First-principles data

We ran HSE06 on YLu3Zr2P6 (Amm2) (+0.75% biaxial strain in the (010) plane) and found that its cell volume per atom is 20.5 Å3/atom.

We ran HSE06+D3 on orthorhombic SO2 (Aea2, no. 41) (pressure: 3 GPa) and found that its cell volume per atom is 15.3 Å3/atom. In experiments on SO2 (Aea2) at ambient pressure, the volume is 18.45 Å³/atom (143 K, diffraction).

When VTlF3 (Pm-3m) is calculated with PBEsol+U, the cell volume per atom is 14.6 Å3/atom.

We ran PBEsol on orthorhombic Ga2SeTe2 (Imm2, no. 44) and found that its cell volume per atom is 28.9 Å3/atom.